Simulation summary

Within PBEsol, CrZr2Hf3N6 in P2/m, no. 10 (-1% uniaxial deformation along [100]) is found to have a net magnetic moment of 0.0 μB/atom. Within vdW-DF2, MgSnPbTe3 in Imm2, no. 44 (+1% (100) biaxial strain) is found to have a calculated band gap of 0.3 eV. Within r2SCAN, Co6SiSb in P4/mmm, no. 123 (-2.25% [001] uniaxial strain, lateral dimensions fixed) is found to have a net magnetic moment of 0.7 μB/atom. Within r2SCAN, K2NaBi in P63/mmc is found to have a hole mass (harmonic mean over directions) of 0.616 m_e, a shear modulus (Hill average) of 9.52 GPa, a Young's modulus (Hill average) of 23.29 GPa, an elastic constant C11 of 30.39 GPa and an elastic constant C12 of 8.39 GPa. ZrFeF6 in P4/mmm, no. 123 (P4/mmm ordering, 67% unlike pairs) was studied in r2SCAN, where its volume equals 17 Å³/atom. MnLi2SiSe4 in I-42m, no. 121 was studied in r2SCAN, where its volume equals 23 Å³/atom. TaMoAsP in Imm2 was studied in r2SCAN, where its longest distance from Ta to its first shell of neighbours equals 2.623 Å. In the lab, Mn3Si (Fm-3m) shows an ordered moment of 1.72 μB (for Mn, the larger of two Mn sites' moments, at a low temperature, by neutron diffraction, on a single crystal). Within r2SCAN, Mn3Si in Pm-3m is found to have an elastic constant C12 of 24.16 GPa, an elastic constant C44 of 132.3 GPa, a largest spin moment on one atom of 2.942 μB, a Poisson's ratio (Hill average) of -0.002, a longitudinal speed of sound in a polycrystal of 5.469 km/s and a transverse speed of sound in a polycrystal of 3.871 km/s. Within optB88-vdW, BiGa3Te2 in I4/mmm, no. 139 is found to have a volume of 27 Å³/atom. Au2NiCo3Mn2N in Fmm2, no. 42 was studied in LDA, where its density of states within about 0.2 eV of the Fermi level equals 0.881 states/eV per atom, its spin polarisation near the Fermi level equals -33.79 % and its largest spin moment on one atom equals 2.935 μB. Within PBEsol, Cu3LaO4 in Pm-3n, no. 223 (remark: without LO-TO splitting) is found to have a highest zone-center phonon frequency of 553 cm-1. Measurements on XeF2 (I4/mmm) find a = 4.315, c = 6.99 Å (tetragonal, single crystal, X-ray and neutron diffraction). XeF2 in I4/mmm, no. 139 was studied in r2SCAN+D3(BJ) (remark: doubtful), where its lattice constant a equals 4.213 Å. Within r2SCAN, InCdLiTe2Se in Cm, no. 8 is found to have a volume of 31 Å³/atom. PbSn4S5 in R-3m (-1.2% uniaxial strain along [0001]) was studied in PBEsol, where its mean transverse strain equals 0.425 %. In experiments on NiVSi (Pnma), a = 5.956 Å (powder, Guinier X-ray diffraction, on the paper's own axes). Within r2SCAN, NiVSi in Pnma, no. 62 (-3% (010) biaxial strain) is found to have a lattice constant a of 5.796 Å, a lattice constant b of 3.622 Å, a lattice constant c of 6.679 Å, a density of 6.524 g/cm³, a mean distance to the nearest neighbour of 2.301 Å and a shortest distance from Si to its first shell of neighbours of 2.226 Å. Within optB88-vdW, Pb6H18F2N2Pd in C2/m, no. 12 is found to have a calculated band gap of 1.2 eV. Within PBEsol, MoTi2Si2 in P4/mbm, no. 127 is found to have a density of states within about 0.2 eV of the Fermi level of 0.424 states/eV per atom. Ba2UAg2S5 in C2/m was studied in r2SCAN (remark: doubtful), where its hole mass (harmonic mean over directions) equals 1.833 m_e. Sn2Ca3O7 in I4/mmm, no. 139 was studied in GW (G0W0 from r2SCAN), where its calculated smallest direct gap equals 5.115 eV. Within PBEsol, MoIn2O6 in I-42m, no. 121 is found to have a bulk modulus of 146 GPa. Within G0W0+BSE, CS2 in Cmce, no. 64 (external pressure of 4 GPa) is found to have a binding energy of the lowest direct exciton of 0.976 eV and a refractive index at 589 nm with excitons of 2.216. Within MACE-MPA-0 (machine-learned potential), GaBa3O in Pm-3m, no. 221 is found to have a shear modulus (Hill average) of 17.12 GPa, a Young's modulus (Hill average) of 43.34 GPa, an elastic constant C11 of 54.39 GPa, an elastic constant C12 of 19.05 GPa, an elastic constant C44 of 16.76 GPa and a Poisson's ratio (Hill average) of 0.266. Bi2NiLa in P4/nmm, no. 129 was studied in optB88-vdW (remark: doubtful: it includes the strain energy of another functional's geometry), where its formation energy equals -0.5 eV/atom. Experimentally, CrSi (P213) has a formation enthalpy of -53.6 kJ/mol. CrSi in Pm-3m, no. 221 was studied in r2SCAN (remark: doubtful), where its formation energy equals 0.0 eV/atom. Within MACE-MPA-0 (machine-learned potential), OsZr2Si2 in C2/m, no. 12 is found to have a shear modulus (Hill average) of 91.83 GPa, a Young's modulus (Hill average) of 235.3 GPa, a Poisson's ratio (Hill average) of 0.281, a longitudinal speed of sound in a polycrystal of 6.024 km/s, a transverse speed of sound in a polycrystal of 3.324 km/s and an elastic Debye temperature of 427.7 K. Ru2Co3 in P4/mmm, no. 123 was studied in MACE-MPA-0 (machine-learned potential), where its shear modulus (Hill average) equals 133.0 GPa, its Young's modulus (Hill average) equals 337.6 GPa, its elastic constant C11 equals 428.8 GPa, its elastic constant C12 equals 128.8 GPa, its elastic constant C13 equals 183.2 GPa and its elastic constant C33 equals 344.2 GPa. Within PET-OMAD-S (machine-learned potential), Mo6BaKS6 in P-6, no. 174 is found to have an elastic constant C44 of 16.95 GPa, a Poisson's ratio (Hill average) of 0.278, a longitudinal speed of sound in a polycrystal of 3.780 km/s, a transverse speed of sound in a polycrystal of 2.097 km/s and an elastic Debye temperature of 255.0 K. Within PBEsol, LiMoPO in Pmma (+1.2% biaxial strain in the (100) plane) is found to have a density of states within about 0.2 eV of the Fermi level of 0.636 states/eV per atom, an energy relative to the unstrained cell of 1.811 meV/atom and a mean in-plane stress, positive in tension of 1.948 GPa. Sn8Ru in P-62m, no. 189 was studied in PET-OMat-S (machine-learned potential), where its bulk modulus equals 46 GPa. ordered Cd0.5Hg0.5S in Pna21, no. 33 ((001)-plane biaxial strain: +1.5%, cell clamped out of plane) was studied in r2SCAN, where its mean electron effective mass equals 0.08 m_e. CoRu5Sn6 in C2/m (-1.2% biaxial strain in the (001) plane) was studied in PBEsol+DMFT, where its largest lasting moment of a d shell in the paramagnet equals 0.948 μB, its largest instantaneous moment of a d shell equals 1.560 μB and its mass enhancement of the quasiparticles equals 1.855. CaWMnP2 in I-4m2 was studied in PBEsol, where its density of states within about 0.2 eV of the Fermi level equals 0.652 states/eV per atom, its spin polarisation near the Fermi level equals -1.27 % and its largest spin moment on one atom equals 2.293 μB.